{"compound": "trigonal Bi2Sn2Te5", "space_group": "P-3m1", "method": "optB86b-vdW", "heat of formation [eV per atom]": -0.3}
{"compound": "γ-CuBe", "method": "GGA-PBE", "heat of formation [eV per atom]": -0.1}
{"compound": "tetragonal Na2MoSe4", "space_group": "I-42m", "method": "r²SCAN", "heat of formation [eV per atom]": -0.8}
{"compound": "K4TiOS3", "space_group": "R3m", "method": "HSE06", "heat of formation [eV per atom]": -1.6}
{"compound": "cubic Li3N", "space_group": "Pm-3n", "method": "r²SCAN", "heat of formation [eV per atom]": -0.3, "measured": "Li3N (P6/mmm): formation enthalpy = -39.42 kcal/mol, or -0.4274 eV/atom (298.15 K, weighted mean of two determinations, solution calorimetry)"}
{"compound": "chalcopyrite AgInTe2", "method": "r2SCAN+rVV10", "heat of formation [eV per atom]": -0.3, "measured": "formation enthalpy = -115.1 kJ/mol (powder, 298 K, solid-state EMF at 420-489 K)"}
{"compound": "monoclinic BiI3", "space_group": "C2/m", "method": "r2SCAN+rVV10", "heat of formation [eV per atom]": -0.5, "measured": "BiI3 (AsI3 type, R-3): formation enthalpy = -36 kcal/mol, or -0.39 eV/atom (298 K)"}
{"compound": "monoclinic ordered CsBr0.75Cl2.25", "space_group": "Pm", "method": "r2SCAN+rVV10", "heat of formation [eV per atom]": -1.3}
{"compound": "NaCaBe4As4", "space_group": "Cmmm", "method": "r2SCAN+rVV10", "heat of formation [eV per atom]": -0.5}
{"compound": "orthorhombic Na2W2O7", "space_group": "Cmc2_1", "method": "r2SCAN+rVV10", "heat of formation [eV per atom]": -2.4, "measured": "Na2W2O7 (Cmce): formation enthalpy = -2401 kJ/mol"}
{"compound": "cubic Ba7PbCl16", "space_group": "Fm-3m", "method": "r2SCAN+rVV10", "heat of formation [eV per atom]": -2.8}
{"compound": "rhombohedral Ba4Pd4P3", "space_group": "R3", "method": "r²SCAN", "heat of formation [eV per atom]": -0.9}
{"compound": "tetragonal Mg7TaO5N3", "space_group": "P4mm", "method": "r2SCAN+rVV10", "heat of formation [eV per atom]": -2.4}
{"compound": "LiY3Ir2I2", "space_group": "R-3m", "method": "r2SCAN+rVV10", "heat of formation [eV per atom]": -1.0}
{"compound": "Mn5Si3-type Zr5Si3", "space_group": "P6_3/mcm", "method": "r²SCAN", "heat of formation [eV per atom]": -0.9, "measured": "formation enthalpy = -576 kJ/mol (298 K)"}
{"compound": "orthorhombic PSI", "space_group": "Ama2", "method": "HSE06+D3", "heat of formation [eV per atom]": -0.1}
{"compound": "monoclinic H5O2F", "space_group": "C2", "method": "r²SCAN", "heat of formation [eV per atom]": -1.2}
{"compound": "trigonal CsY3Zn4Te2", "space_group": "P-3m1", "method": "r²SCAN", "heat of formation [eV per atom]": -0.9}
{"compound": "orthorhombic TiCuSb", "space_group": "Cmcm", "method": "r2SCAN+rVV10", "heat of formation [eV per atom]": -0.2}
{"compound": "hexagonal LaNiSbH2", "space_group": "P6_3/mmc", "method": "r²SCAN", "heat of formation [eV per atom]": -0.8}
{"compound": "cubic MoSi", "space_group": "Pm-3m", "method": "GGA-PBEsol", "heat of formation [eV per atom]": -0.2}
{"compound": "olivine-type LiMgAsO4", "method": "r2SCAN+rVV10", "heat of formation [eV per atom]": -2.2}
{"compound": "trigonal Sr3MgGe2O8", "space_group": "P-3m1", "method": "r²SCAN", "heat of formation [eV per atom]": -2.7}
{"compound": "monoclinic Rb2KSiHS3", "space_group": "Cm", "method": "LDA", "heat of formation [eV per atom]": -1.1}
{"compound": "rhombohedral CaGa2F6", "space_group": "R-3", "method": "r²SCAN", "heat of formation [eV per atom]": -3.1}
{"compound": "CsPO2S", "space_group": "P-1", "method": "r2SCAN+rVV10", "heat of formation [eV per atom]": -1.9}
{"compound": "tetragonal Cs2MoCl6", "space_group": "I4/mmm", "method": "r2SCAN+rVV10", "heat of formation [eV per atom]": -1.8, "measured": "Cs2MoCl6 (Fm-3m): formation enthalpy = -1512 kJ/mol (single crystal, 298 K)"}
{"compound": "rhombohedral Y2GeI2", "space_group": "R-3m", "method": "vdW-DF3-opt2", "heat of formation [eV per atom]": -1.3}
{"compound": "tetragonal BaMg2F6", "space_group": "P4/mmm", "method": "r2SCAN+rVV10", "heat of formation [eV per atom]": -4.0}
{"compound": "tetragonal La2Pd2O5", "space_group": "P4_2/m", "method": "r²SCAN", "heat of formation [eV per atom]": -2.4}
{"compound": "hexagonal TiB2", "method": "GGA-PBE", "heat of formation [eV per atom]": -1.1, "measured": "formation enthalpy = -70 kcal/mol (298 K)"}
{"compound": "NaScSe2", "space_group": "R-3m", "method": "HSE06+D3", "heat of formation [eV per atom]": -1.9}